Calculated properties

Compound, Space group, Case, experiment, Theory, Result
Sc2InAl2N5, R-3m, +1% uniaxial strain parallel to [0001], -, DFT (PBEsol), average volume per atom 10.4 Å³ per atom
orthorhombic ZnGeN2, -, -1% (100) biaxial strain, "unstrained ZnGeN2 (beta-NaFeO2-type orthorhombic, Pna21): band gap 3.4 eV (powder, UV-vis diffuse reflectance)", GLLB-SC, calculated minimum direct band gap 2.836 eV
MgGaAlSe4, I-4, -, -, PBEsol+D3, average volume per atom 24.2 Å³ per atom
InAl2P3, P3m1, -1% uniaxial strain parallel to [1-100], -, HSE06@PBE, calculated minimum direct band gap 2.510 eV